First-principles data

Crystal & Space group & Case & measured & Theory & Remark & Ionization energy [eV] \\
\hline
Hg2AsI & R3m & (11-20) surface, 6.7 Å film & - & DFT-LDA & - & 5.64 \\
Al5InTe3Se3 & - & sheet & - & HSE06 hybrid DFT & doubtful & 6.13 \\
Ge₂SSe & P2₁/m & sheet, 1 layer & Ge2SSe (alloy, Pnma): ionisation energy = 5.6 eV (XPS) & r2SCAN meta-GGA & - & 4.78 \\
alpha-CaF₂ (111) & - & 12.7 Å film & CaF2 (Fm-3m): ionisation energy = 11.96 eV (printed as work function, counted from valence band top) & WC & - & 8.07 \\
KO₃Br (112̄0) & R3m & 11.8 Å film & - & PBEsol+D3 & - & 6.42 \\
BiSbSe₃ & R3m & sheet, 1 layer & - & PBE+D3 & doubtful & 5.66 \\
tungsten molybdenum telluride (WMoTe₄) & Cm & sheet, 1 layer & - & rev-vdW-DF2 & - & 4.77 \\
Ga2O3 & - & (100) film, about 12 Å thick & - & DFT (PBEsol) & - & 7.07 \\
titanium platinum silicide (TiPtSi) & F4̄3m & (110) face, 8.3 Å film & - & HSEsol & - & 4.52 \\
InGa2Al2P5 & Imm2 & (100) surface, 7.8 Å film & - & DFT (PBEsol) & - & 5.33 \\
B1 CsI (001) & - & 3.8 Å film & CsI (Pm-3m): ionisation energy = 6.4 eV (photoemission threshold) & r2SCAN meta-GGA & - & 5.58 \\
tungsten molybdenum oxide (WMoO₆) & Pmn2₁ & sheet, 2 layers & - & rev-vdW-DF2 & - & 9.02 \\